DFT results

Q: What does B1WC give for Zn$_{6}$TiO$_{8}$ [No. 225]?
A: The calculated minimum direct band gap is 2.951 eV.

Q: What does DD-r2SCANH give for HfZrO4 [P21/m]?
A: The calculated minimum direct band gap is 6.840 eV.

Task: estimate the hybrid DFT (HSE06) result for Cs$_{2}$KNaOI$_{2}$ [No. 71] (+2.4% biaxial strain in (001), no Poisson relaxation).
Answer: calculated minimum direct band gap 2.659 eV

Q: What does HISS give for zinc-blende AlP [No. 216] (sheared by +3% between the [110] and [001] axes)?
A: The calculated minimum direct band gap is 4.531 eV.
Measurements on unstrained AlP (zincblende, F-43m) find a smallest direct gap of 3.62 eV (300 K, excitonic gap, photoluminescence).

Task: estimate the MN12-SX result for Sr$_{2}$Ge [No. 225] (uniaxial strain ε = -1.5% along [111]).
Answer: calculated minimum direct band gap 0.830 eV

Task: estimate the HISS result for GaBiO$_{4}$ [No. 65].
Answer: calculated minimum direct band gap 2.405 eV

Task: estimate the HISS result for In$_{3}$Al$_{2}$P$_{5}$ [No. 119] (biaxial ε$_{∥}$ = -2%, (001) plane).
Answer: calculated minimum direct band gap 2.407 eV
Experimentally, In3Al2P5 (alloy, P63mc) has a band gap of 2.23 eV (nanostructure, 300 K, photoluminescence).

Task: estimate the rSCAN result for TiSi$_{2}$C$_{3}$ [No. 156] (biaxial ε$_{∥}$ = +1%, (10$\bar{1}$0) plane).
Answer: calculated minimum direct band gap 1.468 eV

Q: What does DFT (r2SCAN) give for In$_{2}$Ga$_{2}$Al$_{3}$As$_{7}$ [No. 160]?
A: The calculated minimum direct band gap is 0.623 eV.

Q: What does hybrid DFT (HSE06) give for Te [No. 148]?
A: The calculated minimum direct band gap is 1.268 eV.
In experiments on Te (P3221), the band gap is 0.32 eV.

Q: What does DD-r2SCANH give for ZnTe?
A: The calculated minimum direct band gap is 2.496 eV.
Measurements on it find a band gap of 2.2 eV (sphalerite).

Task: estimate the hybrid DFT (HSE06) result for NaMgAs [No. 187].
Answer: calculated minimum direct band gap 1.148 eV

Q: What does SCAN0 give for Ba$_{3}$Sr$_{4}$O$_{7}$ [No. 71]?
A: The calculated minimum direct band gap is 4.840 eV.

Q: What does optB86b-vdW give for InGa$_{6}$P$_{5}$As$_{2}$ [No. 160]?
A: The calculated minimum direct band gap is 0.357 eV.

Task: estimate the hybrid DFT (HSE06) result for CsKPdH$_{2}$ [No. 160] (in the CsRbPdH$_{2}$ lattice).
Answer: calculated minimum direct band gap 2.690 eV

Task: estimate the rVV10 result for Sn$_{2}$O$_{3}$ [No. 12] (biaxial ε$_{∥}$ = -2%, (001) plane).
Answer: calculated minimum direct band gap 1.592 eV

Q: What does DFT (r2SCAN) give for GaBAs$_{2}$ [No. 156] (biaxial ε$_{∥}$ = +1.2%, (0001) plane)?
A: The calculated minimum direct band gap is 0.318 eV.

Q: What does hybrid DFT (HSE06) give for TeO$_{2}$ [No. 43] (+3% biaxial strain in (001), no Poisson relaxation)?
A: The calculated minimum direct band gap is 4.917 eV.
Measurements on unstrained TeO2 (alpha-TeO2 (paratellurite), P41212) find a smallest direct gap of 3.79 eV (powder, diffuse reflectance spectroscopy).

Q: What does hybrid DFT (HSE06) give for chalcopyrite CdSiP$_{2}$ (biaxial ε$_{∥}$ = +2%, (100) plane)?
A: The calculated minimum direct band gap is 2.151 eV.
When unstrained CdSiP2 (I-42d) is measured, the smallest direct gap is 2.71 eV (300 K, reflectance spectra).

Q: What does revPBE0 give for Pb$_{3}$CdSSe$_{3}$ [No. 160]?
A: The calculated minimum direct band gap is 1.599 eV.

Task: estimate the hybrid DFT (HSE06) result for MgAg$_{2}$SnS$_{4}$ [No. 111] (biaxial ε$_{∥}$ = -3%, (001) plane).
Answer: calculated minimum direct band gap 1.706 eV, E$_{strained}$ − E$_{unstrained}$ 7.626 meV atom⁻¹ and mean in-plane stress σ$_{∥}$ (positive = tensile) -1.726 GPa

Task: estimate the hybrid DFT (HSE06) result for SnI$_{2}$ [No. 166] (in the PbI$_{2}$ lattice).
Answer: calculated minimum direct band gap 2.447 eV
In the lab, SnI2 (layered 2H-PbI2 type (1T) monolayer, P-3m1) shows a band gap of 2.94 eV (monolayer, film, scanning tunnelling spectroscopy).

Task: estimate the hybrid DFT (HSE06) result for t-ZrO$_{2}$.
Answer: calculated minimum direct band gap 5.836 eV
Experimentally, ZrO2 (tetragonal, P42/nmc) has a smallest direct gap of 5.87 eV (film, nanostructure, 5 nm layers in Al2O3 nanolaminate, Al2O3 absorption subtracted, optical transmission and reflection).

Q: What does DD-r2SCANH give for AsSBr [No. 2] (external pressure of 2 GPa)?
A: The calculated minimum direct band gap is 2.084 eV.

Q: What does DFT (r2SCAN) give for Ba2GaVO6 [Fm-3m]?
A: The calculated minimum direct band gap is 1.851 eV.

Q: What does r2SCAN+SOC give for ZnLi₂GeS₄ [I-42m, No. 121]?
A: The calculated minimum direct band gap is 2.619 eV.
As measured, ZnLi2GeS4 (β, monoclinic, Pc) has a band gap of 3.49 eV.

Q: What does DFT (PBEsol) give for Cd$_{2}$Zn$_{2}$SeTe$_{3}$ [No. 160]?
A: The calculated minimum direct band gap is 0.186 eV.

Task: estimate the r2SCAN+D3(BJ)-ATM result for InSiTe$_{2}$S [No. 5].
Answer: calculated minimum direct band gap 1.174 eV

Task: estimate the WC result for Ca3S2Se [P-3m1].
Answer: calculated minimum direct band gap 2.750 eV

Q: What does AK13 give for Ga$_{4}$P$_{3}$Sb [No. 160]?
A: The calculated minimum direct band gap is 0.589 eV.

Task: estimate the hybrid DFT (HSE06) result for Sc$_{2}$AlInO$_{6}$ [No. 14].
Answer: calculated minimum direct band gap 6.032 eV

Q: What does revPBE0 give for WMoS$_{4}$ [No. 187] (uniaxial strain ε = -2% along [11$\bar{2}$0])?
A: The calculated minimum direct band gap is 2.808 eV.
Experimentally, unstrained WMoS4 (alloy, P63/mmc) has a smallest direct gap of 1.85 eV (photoluminescence).